ErSeF (P4/nmm) by PBEsol -> density 8.588 g/cm³, mean distance to the nearest neighbour 2.582 Å, lattice constant a 3.821 Å, lattice constant c 7.024 Å, mean distance from the Se site to its 13 nearest neighbours 3.125 Å
trigonal Pb2P2Te5 (P-3m1) by LDA -> volume 27.3 Å³ per atom
orthorhombic TiNb2 (Cmcm) by HSE06 -> formation energy 0.08 eV per atom
cubic ZrFeRhGa (F-43m), -0.75% (001) biaxial strain by HSE06 (remark: without LO-TO splitting) -> highest zone-center phonon frequency 257 cm⁻¹
trigonal BaLaZn2Si2 (P-3m1) by HSE06 -> density of states within about 0.2 eV of the Fermi level 0.461 states/eV per atom, shear modulus (Hill average) 45.75 GPa, Young's modulus (Hill average) 109.6 GPa, elastic constant C11 140.4 GPa, elastic constant C12 26.21 GPa, elastic constant C13 29.25 GPa
monoclinic BeZnTe2 (Cm) by PBEsol (remark: doubtful) -> mean electron effective mass 0.55 electron masses
tetragonal InVO4 (I4_1/a) by r²SCAN -> volume 10.9 Å³ per atom [measured: InVO4 (Cmcm): volume 13.53 Å³/atom (diffraction)]
monoclinic GaAl3P2Sb2 (Cm) by PET-OMat-S (machine-learned potential) -> volume 25.1 Å³ per atom
triclinic PdPtTe2O6 (P-1) by mBJ -> hole mass (harmonic mean over directions) 1.698 m_e
orthorhombic SiO2 (C222_1), at p = 2 GPa by HSE06 -> calculated smallest direct gap 7.655 eV [measured: SiO2 (P42/mnm) at ambient pressure: optical gap 8.75 eV (single crystal, 290 K, optical absorption threshold)]
BeHg3TeS3 (R3m) by GAM (remark: doubtful: this method may have relaxed the cell to another structure than the given one) -> formation energy -0.03 eV per atom
trigonal Cs2AgRhCl6 (P-3m1) by optB88-vdW -> elastic constant C33 28.66 GPa, elastic constant C44 2.25 GPa, Poisson's ratio (Hill average) 0.320, longitudinal speed of sound in a polycrystal 2.425 km/s, transverse speed of sound in a polycrystal 1.248 km/s, elastic Debye temperature 136.5 K